Simulation summary

1. WS2 with 10^18.7 tantalum dopant atoms per cubic centimetre, synthesized at 700 °C with the anion share set to 0.1: HSE06 defect energies with mass action common logarithm of the number of holes per cubic centimeter 17.49, solid solubility as log10(atoms/cm³) 20.43, solute supersaturation Δμ -0.812 eV
2. Si: silicon with 3 B added and 4 Si removed, in charge state −1, structure a0a5e8: our DFT code (PBEsol) E − E_start 0.01 eV
3. La2Cu2Ag (I4/mmm): PBE theoretical electronic band gap 0.00 eV
4. Ga4Si (gallium silicide) (F-43m): r2SCAN+rVV10 formation energy per atom 0.59 eV atom⁻¹
5. Li2SiS3 (Cmc21), P replacing S (P_S): the study of a defect (r2SCAN+rVV10, against HSE06's band edges) defect formation enthalpy at mid-gap EF under the growth conditions most favourable to the defect 0.95 eV
6. BaSi2 (barium silicide) (Cmmm): PBE mass per unit volume 4.21 g cm⁻³, E_hull (compound itself excluded from the hull) 35 meV per atom, cohesive energy per atom 4.01 eV atom⁻¹, DOS at EF 0.59 per eV per atom [expt.: BaSi2 (orthorhombic BaSi2 type, Pnma): density 3.68 g/cm³]
7. La2NiSb (lanthanum nickel antimonide) (Pnma): r2SCAN+rVV10 volume per atom 27.6 Å3/atom
8. RbTaO3 (rubidium tantalum oxide) (Pm-3m): r2SCAN mass per unit volume 7.96 g cm⁻³, E_hull (compound itself excluded from the hull) 24 meV per atom, cohesive energy per atom 6.25 eV atom⁻¹
9. LiRaPt2Al2 intermetallic (P-3m1): r2SCAN+rVV10 formation energy per atom -0.83 eV atom⁻¹
10. MgInAlO4 (magnesium indium aluminum oxide) (P2/m): r2SCAN mass per unit volume 4.91 g cm⁻³, E_hull (compound itself excluded from the hull) 24 meV per atom, cohesive energy per atom 5.41 eV atom⁻¹
11. antiperovskite Rb3AuO(100) surface: r2SCAN+rVV10 surface energy 0.27 J m⁻²
12. LaS (lanthanum sulfide) (Pm-3m), (211) surface: r2SCAN workfunction 2.57 eV [expt.: LaS (phase not stated): work function 3.73 eV (1500 K, thermionic emission)]
13. La2AgIn intermetallic (Fm-3m): PBE volume per atom 30.0 Å3/atom
14. Cu3Pd/Cu(111), 120 °C, 100 Pa: RPBE minimum energy change for swapping with a second-layer atom 0.12 eV, ΔE‡(O + H) 0.85 eV, E_act for OH + H 0.82 eV
15. CaMgSi (P63/mmc): PBEsol volume per atom 22.0 Å3/atom [expt.: CaMgSi (Pnma): volume 22.93 Å³/atom (296 K, diffraction)]
16. SrCdAs2O7 (P-1): r2SCAN mass per unit volume 5.09 g cm⁻³, E_hull (compound itself excluded from the hull) -17 meV per atom, cohesive energy per atom 4.46 eV atom⁻¹
17. CaInAlTe4 (calcium indium aluminum telluride) (P4/nbm), start: r²SCAN: GW (G0W0 from r2SCAN) theoretical electronic band gap 1.58 eV
18. Ba2Be4Al2O9 (barium beryllium aluminum oxide) (P3): r2SCAN mass per unit volume 4.53 g cm⁻³, cohesive energy per atom 6.09 eV atom⁻¹
19. CsScO2 (cesium scandium oxide) (R-3m): HSE06 theoretical electronic band gap 3.61 eV
20. YIr2B2 (yttrium iridium boride) (Fddd), (111) surface: RPBE ΔE_C (RPBE) 2.30 eV
21. Hf4CS (Pnma), (100) surface: r2SCAN workfunction 4.90 eV
22. SnS with 10^19.5 sodium dopant atoms per cubic centimetre, synthesized at 650 °C with the anion share set to 1: VASP (PBEsol with hybrid band edges) common logarithm of the number of holes per cubic centimeter 19.83, acceptor ionization energy 0.00140 eV, log10 of the number of compensating elementary charges per cm³ 14.48, solute supersaturation Δμ -0.363 eV
23. vacancy-ordered double perovskite Cs2PtBr6: r2SCAN+rVV10 magnetic moment 0.00 μB per atom
24. DyNi4P2 (dysprosium nickel phosphide) (P42/mnm): r2SCAN formation energy per atom -0.87 eV atom⁻¹